Computed values

Calculations on Ge2SSe (P4/mmm) with DFT-PBE yield a K_0 of 61 GPa. Calculations on titanium disulphide (TiS₂) (P3̄m1, #164) with optB88-vdW yield an average volume per atom of 19 Å^3/atom. As measured, it has a volume of 19.14 Å³/atom (diffraction). Calculations on La₃InB (Pm3̄m, #221) with PET-OMat-S (machine-learned potential) yield a longitudinal wave velocity of the polycrystalline aggregate of 3.338 km s⁻¹, a transverse sound velocity v_t of the polycrystalline aggregate of 1.715 km s⁻¹ and a Debye characteristic temperature from elastic data of 183.4 K. With DFT-HSE06, we obtain for ZrV₂SSe₅ (P3m1, #156) a maximum local spin moment of 1.394 Bohr magnetons.